formula  symmetry  functional  result  expt.
Ag2KSbS3  P-1  r2SCAN meta-GGA  length of lattice vector a 6.792 Å; b-axis lattice constant 9.429 Å; lattice parameter c 10.981 Å; angle between the b and c axes 91.10 °; unit cell parameter beta 92.99 °; unit-cell parameter γ 90.33 °  -
TmPt2  Fd-3m  r2SCAN+rVV10  length of lattice vector a 7.555 Å  a = 7.556 Å (diffraction)